formula & symmetry & system & expt. & theory & remark & volume per atom [Å³ per atom] \\
\hline
CoZnO$_{2}$ & P3m1 & - & - & DFT-PBEsol & - & 11 \\
Si$_{3}$N$_{4}$ & P6$_{3}$/m & at 20 GPa, started as P63/m & Si3N4 (P63/m) at ambient pressure: volume 10.42 Å³/atom (diffraction) & DFT-PBE & - & 10 \\
In2Al3N5 & R3m & +2% biaxial strain in the (0001) plane & - & DFT-PBEsol & - & 13 \\
InGaPAs & R3m & +2.4% biaxial strain in the (0001) plane & - & DFT-r2SCAN & - & 25 \\
Mo$_{6}$CaS$_{8}$ & R$\bar{3}$ & +0.8% uniaxial strain along [0001] & - & DFT-PBEsol & - & 18 \\
LaHfCoAu & Amm2 & - & - & PET-OMat-S (machine-learned potential) & - & 21 \\
LaSO & Cmce & -2.25% biaxial strain in the (001) plane & unstrained LaSO (Cmce): volume 19.43 Å³/atom (diffraction) & DFT-r2SCAN & - & 19 \\
theta-Al$_{2}$O$_{3}$ & - & -3% biaxial strain in the (001) plane & unstrained Al2O3 (C2/m): volume 9.37 Å³/atom (diffraction) & SevenNet-l3i5 (machine-learned potential) & - & 9 \\
HfTiWSi6 & P2 & - & - & PET-OMAD-S (machine-learned potential) & - & 14 \\
FePt2Pd & Pmmm & - & - & PET-OMat-S (machine-learned potential) & - & 14 \\
LaYO$_{3}$ & P3m1 & - & - & DFT-PBEsol & - & 15 \\
D019 Fe$_{3}$Sn & P6$_{3}$/mmc & +1% biaxial strain in the (0001) plane & unstrained Fe3Sn (P63/mmc): volume 13.98 Å³/atom (diffraction) & DFT-PBE & - & 14 \\
Ge$_{2}$SSe & Pmn2$_{1}$ & - & - & vdW-DF & - & 27 \\
Mo$_{4}$IrPt$_{2}$Ag & Pmm2 & +1.5% biaxial strain in the (001) plane & - & DFT-r2SCAN & - & 16 \\
HgSnS2 & P-6m2 & - & - & rev-vdW-DF2 & - & 31 \\
CsCl-type MgY & - & - & volume 27.20 Å³/atom (diffraction) & PET-OMat-S (machine-learned potential) & - & 27 \\
HfTiO$_{4}$ & I$\bar{4}$m2 & - & - & DFT (LDA) & - & 12 \\
ordered ZnS0.25Se0.25Te0.5 & P-42m, No. 111 & - & - & PBEsol+D3 & - & 23 \\
Mn$_{2}$PtNi$_{5}$ & P4/mmm & - & - & DFT-PBEsol & - & 11 \\
TiCu & P$\bar{6}$m2 & - & TiCu (P4/mmm): volume 14.08 Å³/atom (diffraction) & DFT-PBEsol & - & 14 \\
CoTi2 & Fm-3m & - & CoTi2 (Fd-3m): volume 12.70 Å³/atom (diffraction) & DFT-PBEsol & - & 16 \\
Co3NiGe2Si2 & Pm & - & - & PET-OMat-S (machine-learned potential) & - & 13 \\
Ni$_{4}$GeSi$_{3}$ & R3 & - & - & DFT-PBE & - & 12 \\
AuCd-type MoIr & - & - & volume 14.64 Å³/atom (diffraction) & DFT-PBEsol & - & 15 \\
HfNb$_{2}$MoN$_{4}$ & P2/m & - & - & MACE-MPA-0 (machine-learned potential) & - & 11 \\
In3GaAs4 & P-43m & - & - & MACE-MPA-0 (machine-learned potential) & - & 28 \\
rhombohedral BiFeO3 & R3c & - & volume 12.36 Å³/atom (296 K, diffraction) & PET-OMat-S (machine-learned potential) & - & 13 \\
LaFe$_{3}$Si$_{2}$ & P6/mmm & +2.4% biaxial strain in the (0001) plane & - & DFT-PBE & - & 15 \\
rhombohedral BaTiO$_{3}$ & - & -1.6% biaxial strain in the (0001) plane & unstrained BaTiO3 (R3m): volume 12.83 Å³/atom (diffraction) & rigid-ion Morse (force field) & doubtful & 13 \\
Ba$_{3}$ZrTi$_{2}$O$_{9}$ & Amm2 & +1% biaxial strain in the (001) plane & - & r2SCAN+D3(BJ)-ATM & - & 14 \\
LiFeP & P4/nmm & - & - & PET-OMat-S (machine-learned potential) & - & 13 \\
diamond-cubic Ge & Fd$\bar{3}$m & - & volume 22.64 Å³/atom (298 K, diffraction) & DFT-PBEsol & - & 23 \\